First-principles data

PET-OMat-S (machine-learned potential) run on V₂Cu (P-3m1, no. 164) finished: lowest optical-branch frequency at the BZ center (negative for an imaginary mode) = 83.75 cm-1
DFT-PBEsol run on Ga₅Al₃Sb₆As₂ (Cm, no. 8) finished: formation enthalpy = -0.17 eV atom⁻¹
DFT-PBEsol run on FeGa₂Al₆ (P-62m, no. 189) finished: formation enthalpy = -0.14 eV atom⁻¹
DFT (r2SCAN) run on Ti₈Fe₃Ag (P4/mmm, no. 123) finished: formation enthalpy = -0.09 eV atom⁻¹
r²SCAN+D3(BJ) run on VMo₃S₇Se (Cm, no. 8) finished: smallest first-neighbour distance of selenium = 2.515 Å, maximum distance from Se to its first-shell neighbors = 2.521 Å
MACE-MPA-0 (machine-learned potential) run on In4AlP3As2 (I-4m2), on the lattice of In4AlP3Sb2 finished: stiffness matrix element C44 = 33.41 GPa, Voigt-Reuss-Hill Poisson ratio ν_VRH = 0.246, isotropic aggregate V_P = 4.324 km/s, transverse sound velocity v_t of the polycrystalline aggregate = 2.510 km/s, θ_D from the mean sound velocity = 270.0 K
hybrid DFT (HSE06) run on InAg₂SnBi (C2/m, no. 12) finished: average DOS within approximately ±0.2 eV of the Fermi level = 0.352 states/eV per atom
DFT-PBEsol run on Ti₃Si₅C₈ (P3m1, no. 156), +1% (11-20) biaxial strain finished: atomic volume = 11.5 Å³ per atom
rVV10 run on C₆H₈N₁₀O₁₀ (P-1, no. 2), at 1.5 GPa finished: atomic volume = 9.3 Å³ per atom; vs experimental value: C6H8N10O10 (P-1) at ambient pressure: volume = 10.11 Å³/atom (173 K, diffraction)
DFT (r2SCAN) run on Ga2GeTe (Aem2) (remark: doubtful) finished: orientationally averaged effective hole mass (harmonic average) = 0.239 m_e
HSE12 run on MgCd4S3Se2 (R3m) finished: calculated minimum vertical band gap = 2.039 eV, orientationally averaged effective hole mass (harmonic average) = 0.423 m_e
DFT-PBEsol run on Cs₂Rb₂Mg₄Sb₃As (I4mm, no. 107) (remark: doubtful) finished: static ε_r = 12.7
MACE-MPA-0 (machine-learned potential) run on Mg3Hg2Se5 (I-4m2) finished: formation enthalpy = -0.83 eV atom⁻¹
WC run on CoFeBi₂O₈ (Cmmm, no. 65) (remark: doubtful: the result may owe much to the strain of another method's geometry) finished: net magnetization = 0.38 Bohr magnetons per atom
DFT (r2SCAN) run on Sn₆Se₅S (P-62m, no. 189) finished: formation enthalpy = -0.33 eV atom⁻¹
DFT (r2SCAN) run on LaBiO4 (C2/c), -0.5% uniaxial strain along [010] finished: calculated minimum vertical band gap = 1.449 eV
r²SCAN+rVV10 run on Ru2PtNiAl4 (P4mm), on the lattice of Ru2CoNiAl4 finished: calculated E_g = 0.00 eV
SevenNet-l3i5 (machine-learned potential) run on Ca₂CuWO₆ (C2/m, no. 12) finished: atomic volume = 12.6 Å³ per atom
DFT-PBEsol run on CoMn (P3m1) finished: average DOS within approximately ±0.2 eV of the Fermi level = 1.442 states/eV per atom, Fermi velocity averaged over the Fermi surface = 2.391 10⁵ m/s, spin polarization near E_F = -0.50 %, largest local magnetic moment (spin contribution) = 1.174 μ_B
HSE03+SOC run on AuSi₄As₂ (C2/m, no. 12), in the unit cell of AuSi₄P₂ finished: average DOS within approximately ±0.2 eV of the Fermi level = 0.239 states/eV per atom
DFT (r2SCAN) run on GeTiO3 (P4mm), at 16 GPa finished: orientationally averaged effective hole mass (harmonic average) = 0.536 m_e
PET-OMat-S (machine-learned potential) run on PbZn₂STe₂ (Imm2, no. 44) (remark: without LO-TO splitting) finished: highest Γ-point phonon frequency = 228 cm-1
mBEEF run on ZnAsP (I2₁2₁2₁, no. 24) finished: calculated E_g = 0.88 eV
MACE-MPA-0 (machine-learned potential) run on Y₆FeAs₂ (P-62m, no. 189) (remark: without LO-TO splitting) finished: highest Γ-point phonon frequency = 160 cm-1